LiBa2Th2ONF8 in I-4m2; r²SCAN+rVV10; bulk modulus B 106 GPa
LaPdSb in P63mc; r2SCAN; bulk modulus B 83 GPa
MgPtTeO6 in P-31c; r2SCAN; bulk modulus B 134 GPa
Y3Si2 in P4/mbm; r2SCAN; bulk modulus B 79 GPa
titanium diantimonide in C2/m; PBEsol; bulk modulus B 85 GPa; vs measured: TiSb2 (CuAl2-type, I4/mcm): bulk modulus = 91 GPa (resonant ultrasound spectroscopy)
MgPd2Ga in P4/mmm; r2SCAN; bulk modulus B 124 GPa
NaLiBe3O4 in I41/a; r2SCAN; bulk modulus B 146 GPa
Mn3In2Te3O18 in R32; r2SCAN; bulk modulus B 135 GPa
Zr4SiB2N2 in P-6m2; r2SCAN; bulk modulus B 210 GPa
Bi2Ni9Se2S6 in Pmmm; r2SCAN; bulk modulus B 119 GPa
ZnBe2SeS2 in Cmc21; r²SCAN+rVV10; bulk modulus B 87 GPa
Ca3SbBO3 in P63/mmc; r2SCAN; bulk modulus B 67 GPa
TiTa2Si2B4 in Immm; r2SCAN; bulk modulus B 252 GPa
HfNb4C5 in I4/mmm; PBEsol; bulk modulus B 306 GPa
Cs2WO(O2)F4 in Cmc21; r²SCAN+rVV10; bulk modulus B 16 GPa
HfZr4Ge3 in I4/mcm; PBEsol; bulk modulus B 134 GPa
indium bismuthide in P4/nmm; r²SCAN+rVV10; bulk modulus B 36 GPa
PbSi9O20 in I-4; r2SCAN; bulk modulus B 27 GPa
Ni3CoTe8 in P-3m1; r2SCAN; bulk modulus B 40 GPa
zinc cyanamide in I-42d; r2SCAN; bulk modulus B 79 GPa
RuPtZn6 in Fm-3m; r2SCAN; bulk modulus B 152 GPa
BaCuGa in P63/mmc; r2SCAN; bulk modulus B 42 GPa
Sr8Cu4(AsO4)7(CO3)F in Pm; r²SCAN+U; bulk modulus B 63 GPa
ZrMoSe in P4/nmm; r2SCAN; bulk modulus B 61 GPa